| Formula | Space group | Case | experimental value | Theory | Remark | Result |
|---|---|---|---|---|---|---|
| α-Ga4GeO8 | - | -1% isotropic strain within the (010) plane | unstrained Ga4GeO8 (C2/m): volume = 10.84 Å³/atom (diffraction) | GFN1-xTB (tight binding) | - | atomic volume 11.4 A^3/atom |
| tetragonal Li5Sn7 | I4mm | - | - | PET-MAD-S 1.6 (machine-learned potential) | without LO-TO splitting | highest Γ-point phonon frequency 390 cm^-1 |
| rhombohedral Li2CdSnGa2 | R3m | - | - | DFT (PBE) | without LO-TO splitting | highest Γ-point phonon frequency 286 cm^-1 |
| hexagonal Fe7Ni | P-6m2 | - | - | LAK | - | DOS near EF (about ±0.2 eV) 0.880 states/eV per atom; spin polarization around the Fermi energy -75.19 %; maximum site-projected spin moment 2.685 Bohr magnetons |
| hexagonal Ni | P63/mmc | - | Ni (fcc, Fm-3m): density = 8.9 g/cm³ (298 K) | DFT-LDA | - | crystallographic density Dx 9.705 g/cm³; average nearest-neighbour interatomic distance 2.419 angstrom; lattice parameter along the a axis 2.419 angstrom; unit cell dimension c 7.930 angstrom; average Ni-site bond length (12 nearest neighbors) 2.422 angstrom |
| rhombohedral HgPbO3 | R32 | +1% isotropic strain within the (0001) plane | - | DFT (PBE) | - | elastic strain energy 1.708 meV per atom; average in-plane stress (σxx + σyy)/2 (tensile > 0) 1.961 GPa |
| rhombohedral VNbCSi | R3m | - | - | PET-OMAD-S (machine-learned potential) | - | formation energy per atom -0.51 eV/atom |
| tetragonal CuMnSb | I-4m2 | - | CuMnSb (cubic, F-43m): ordered moment = 3.9 μB (for Mn, 4.2 K) | DFT-LDA | - | DOS near EF (about ±0.4 eV) 0.321 states/eV per atom; maximum site-projected spin moment 4.332 Bohr magnetons |
| rhombohedral VSn3S8 | R-3m | - | - | DFT (PBE) | - | crystallographic density Dx 3.930 g/cm³; average nearest-neighbour interatomic distance 2.490 angstrom; lattice parameter along the a axis 7.473 angstrom; unit cell dimension c 17.39 angstrom; average V-site bond length (6 nearest neighbors) 2.410 angstrom |
| orthorhombic Cd2ZnF6 | Immm | - | - | PET-MAD-S 1.6 (machine-learned potential) | doubtful: it includes the strain energy of another functional's geometry | formation energy per atom -2.48 eV/atom |
| cubic VNiP | F-43m | - | - | DFT (PBEsol) | - | formation energy per atom -0.35 eV/atom |
| hexagonal NbCrN2 | P-6m2 | - | - | DFT (PBE) | doubtful | spin polarization around the Fermi energy 72.93 % |
| NaLaMoO5 | P4/nmm | at 3 GPa | - | vdW-DF-C09 | - | atomic volume 14.3 A^3/atom |
| tetragonal Pb2ScBiO6 | P4/mmm | - | - | CHGNet 0.3.0 (machine-learned potential) | - | atomic volume 14.9 A^3/atom |
| NaLiFe2F6 | Amm2 | +1% uniaxial strain along [100] | - | SevenNet-l3i5 (machine-learned potential) | doubtful: it relaxed to a cell whose proportions differ from the given one's by over 8% | atomic volume 12.0 A^3/atom |
| monoclinic ordered Mg0.5Zn0.5O | Cm | - | Mg0.5Zn0.5O (alloy, P63mc): band gap = 4.5 eV (film) | HSE06@PBE | - | calculated bandgap energy 3.60 eV |
| Ca2TiRuO6 | P4/mmm | - | - | DFT-LDA | - | compression modulus 215 GPa |
| hexagonal ordered W0.5Mo0.5Se2 | P-6m2 | +2.4% biaxial (0001) strain at constant perpendicular cell length | - | rev-vdW-DF2 | - | mh* (harmonic average over directions) 0.847 m_0; elastic strain energy 15.81 meV per atom; average in-plane stress (σxx + σyy)/2 (tensile > 0) 4.807 GPa |
| CdCl2 | R-3m | - | formation enthalpy = -391.5 kJ/mol (298 K) | PET-OMat-S+D3(BJ) (machine-learned potential) | - | formation energy per atom -1.35 eV/atom |
| monoclinic ordered AlP0.25As0.75 | Cc | - | - | DFT (PBE) | - | crystallographic density Dx 3.306 g/cm³; average nearest-neighbour interatomic distance 2.433 angstrom; lattice parameter along the a axis 13.90 angstrom; lattice parameter b 8.025 angstrom; unit cell dimension c 6.947 angstrom; conventional unit-cell parameter β 109.5 degrees |
| Au4Ag | C2/m | - | - | DFT (PBEsol) | - | lattice parameter along the a axis 9.533 angstrom; lattice parameter b 2.887 angstrom; unit cell dimension c 7.047 angstrom; crystallographic density Dx 17.60 g/cm³; average nearest-neighbour interatomic distance 2.864 angstrom; conventional unit-cell parameter β 119.4 degrees |
| HfTi3O8 | C222 | - | - | LAK | doubtful: it includes the strain energy of another functional's geometry | formation energy per atom -3.53 eV/atom |
| tetragonal FeCo3 | P4/mmm | - | - | SCAN | - | formation energy per atom -0.05 eV/atom |
| trigonal TaSi2C3 | P3m1 | +1% isotropic strain within the (11-20) plane | - | DFT (PBE) | - | lattice parameter along the a axis 3.193 angstrom; unit cell dimension c 16.39 angstrom; crystallographic density Dx 6.313 g/cm³; average nearest-neighbour interatomic distance 1.951 angstrom; shortest Si–neighbor distance in the first coordination shell 1.917 angstrom; maximum distance from Si to its first-shell neighbors 1.976 angstrom |
| tetragonal HfAgGa2 | P4/mmm | - | - | DFT (r2SCAN) | - | lattice parameter along the a axis 4.176 angstrom; unit cell dimension c 3.921 angstrom; crystallographic density Dx 10.34 g/cm³; average nearest-neighbour interatomic distance 2.864 angstrom; shortest Hf–neighbor distance in the first coordination shell 2.864 angstrom; maximum distance from Hf to its first-shell neighbors 2.953 angstrom |
| Zn2HfSnO6 | R3 | at 4 GPa | - | DFT (r2SCAN) | - | CBM effective mass 0.32 m_0 |
| rhombohedral CsMgCl3 | R-3m | - | CsMgCl3 (P63/mmc): band gap = 8.5 eV | hybrid DFT (HSE06) | - | calculated Eg^dir 6.689 eV |
| rhombohedral ordered Hf0.5Ti0.5O2 | R-3m | - | - | revTPSS | - | atomic volume 10.1 A^3/atom |
| cubic BaZrO3 | - | relaxed from R3m | density = 6.26 g/cm³ (cubic, theoretical density), a = 4.192 Å (cubic perovskite) | DFT (PBEsol) | - | crystallographic density Dx 6.240 g/cm³; average nearest-neighbour interatomic distance 2.269 angstrom; lattice parameter along the a axis 4.191 angstrom; smallest separation between any zirconium atom and another atom 2.095 angstrom |
| tetragonal La2TiRuO6 | P4/mmm | - | - | DFT (r2SCAN) | - | lattice parameter along the a axis 3.977 angstrom; unit cell dimension c 7.783 angstrom; crystallographic density Dx 7.053 g/cm³; average nearest-neighbour interatomic distance 2.101 angstrom; shortest Ti–neighbor distance in the first coordination shell 1.888 angstrom; maximum distance from Ti to its first-shell neighbors 1.988 angstrom |
| rhombohedral ordered ZnSn0.5Ge0.5O3 | R3 | -1.5% isotropic strain within the (0001) plane | - | DFT (PBE) | - | atomic volume 10.7 A^3/atom |
| W3MoS8 | Imm2 | -4.5% uniaxial strain along [100] | - | PBE+D3(BJ) | - | atomic volume 16.8 A^3/atom |